First-principles data

In3AlP4 (Cm)
functional: WC
calculated smallest valence-to-conduction band gap at the same k-point: 0.971 eV
measured: In3AlP4 (alloy, P63mc): band gap = 2.05 eV (nanostructure, 300 K, cathodoluminescence)

monoclinic indium digermanate
functional: DFT (PBEsol)
m_e*: 0.23 m₀

MgZnO2 (P3m1), -3% uniaxial strain along [0001]
functional: DFT (PBEsol)
calculated E_gap: 1.73 eV
measured: Mg0.5Zn0.5O (alloy): band gap = 4.5 eV (film)

B2 caesium hydride
functional: PBE+D3(BJ)
harmonic average of the effective mass of holes over crystal directions: 0.508 m₀

Ta₅NbN₆ (P6̄2m)
functional: optB86b-vdW
DOS near E_F (about ±0.4 eV): 0.114 states/eV per atom

TiIn (Pm3̄m)
functional: DFT (PBEsol)
DOS near E_F (about ±0.2 eV): 1.582 states/eV per atom
average electron speed at the Fermi level: 2.320 10⁵ m/s
highest spin magnetic moment among all atomic sites: 0.000 μ_B

lead zirconate titanate 50/50 (I4mm)
functional: DFT (PBE)
remark: doubtful
m_e*: 0.94 m₀

bcc Fe (Im-3m)
functional: r2SCAN meta-GGA
bulk elastic modulus: 179 GPa
measured: bulk modulus = 168.3 GPa (bcc)

In2SeS, sheet
functional: HSE06@PBE
remark: doubtful
CBM depth below vacuum: 4.52 eV

rhombohedral diindium trioxide
functional: DFT (PBEsol)
average volume per atom: 12.8 A^3/atom
measured: volume = 12.61 Å³/atom (diffraction)

CdI2-type platinum(IV) selenide, +2.4% uniaxial strain along [1-100]
functional: PBE+D3(BJ)
lowest optical phonon frequency at Γ (imaginary shown as negative): 151.3 1/cm

ordered Pt₂Ge₀.₇₅Si₀.₂₅ (Pmm2)
functional: LAK
DOS near E_F (about ±0.4 eV): 0.353 states/eV per atom

ScGa₂Al₃N₆ (Cm)
functional: DFT (PBEsol)
E_form: -1.21 eV atom⁻¹

trigonal diindium trisulfide (P3̄m1), +1% biaxial strain in the (0001) plane
functional: PBE+D3(BJ)
remark: doubtful
average high-frequency dielectric constant: 8.053
long-wavelength index of refraction (isotropic average): 2.838
measured: In2S3 (β, I41/amd): electronic permittivity = 6.5 (300 K, n-type); In2S3 (γ, P-3m1): refractive index = 2.84 (300 K, Sb-doped)

BaNi₂PbSi (I4mm)
functional: MACE-MPA-0 (machine-learned potential)
average volume per atom: 22.5 A^3/atom

Nb₂Se₅ (Pmmn)
functional: SevenNet-0 (machine-learned potential)
G_VRH: 14.70 GPa
VRH Young's modulus: 40.51 GPa
ν_H: 0.378
polycrystalline longitudinal sound velocity: 4.063 km s⁻¹
isotropic aggregate V_S: 1.800 km s⁻¹
Debye temperature from elastic wave velocities: 193.9 K

TaNbCN (R3̄m), R-3m order with 38% unlike pairs
functional: DFT (PBEsol)
average volume per atom: 10.8 A^3/atom

Nb₄RuAlC₂ (P3̄m1), +6.75% shear strain between [0001] and [11-20]
functional: DFT-LDA
calculated E_gap: 0.00 eV

CaMnAsBi (I4/mmm), +1.5% biaxial strain in the (001) plane
functional: r2SCAN meta-GGA
highest spin magnetic moment among all atomic sites: 3.936 μ_B

Ti₃MoAl₈ (Imm2), +3% biaxial strain in the (001) plane
functional: DFT (PBEsol)
average volume per atom: 15.9 A^3/atom

K3ClI2 (P-3m1)
functional: r2SCAN meta-GGA
static ε_r: 5.1

CrTiCN (Cm)
functional: DFT (PBEsol)
E_form: -0.86 eV atom⁻¹

NbMoSe₃Te (P3m1)
functional: PBE+D3(BJ)
E_form: -0.63 eV atom⁻¹

Si6Ge5Sn (Cm), +3% shear strain between [010] and [100]
functional: GFN1-xTB (tight binding)
E(ε) − E(0): 1.850 meV atom⁻¹
shearing stress: 0.831 GPa